Computed values

We ran PBEsol on ZrMoN$_2$ (P$\bar{3}$m1) and found that its volume is 10.9 Å³ per atom.
We ran PBE+D3(BJ) on In2NP (P-6m2) and found that its volume is 21.1 Å³ per atom.
When Ag$_2$GaSn (P$\bar{6}$m2) is calculated with PET-MAD-S 1.6 (machine-learned potential), the volume is 19.7 Å³ per atom.
When ordered Ge$_{0.5}$Si$_{0.5}$O$_2$ (Cmmm) is calculated with LDA, the volume is 8.5 Å³ per atom.
In the lab, PdHg (P4/mmm) shows a volume of 16.95 Å³/atom (diffraction). We ran PBEsol on L10 PdHg and found that its volume is 17.1 Å³ per atom.
We ran PET-OMat-S+D3(BJ) (machine-learned potential) on ordered Zn$_{0.25}$Cd$_{0.75}$O (P$\bar{4}$3m) (+1% (001) biaxial strain) and found that its volume is 15.5 Å³ per atom.
Experiment gives NiAs (P63/mmc) a volume of 14.07 Å³/atom (diffraction). We ran PET-OMat-S (machine-learned potential) on nickeline (NiAs) (P63/mmc) (started as P63/mmc) and found that its volume is 14.4 Å³ per atom.
We ran revPBE on Ta$_4$Co$_7$Ni (C2/m) (remark: doubtful) and found that its volume is 13.0 Å³ per atom.
We ran PBE+D3(BJ) on In3AlSb3As (Pm) (+3.6% uniaxial strain along [010]) and found that its volume is 32.1 Å³ per atom.
Experiment gives PtSb (P63/mmc) a volume of 20.10 Å³/atom (diffraction). We ran PET-OMat-S (machine-learned potential) on stumpflite (PtSb) and found that its volume is 21.4 Å³ per atom.
When ordered Cd$_{0.5}$Hg$_{0.5}$I$_2$ (P$\bar{4}$m2) is calculated with PBE+D3(BJ), the volume is 40.3 Å³ per atom.
We ran PBEsol on In2TlAlSbAs3 (Cm) and found that its volume is 28.7 Å³ per atom.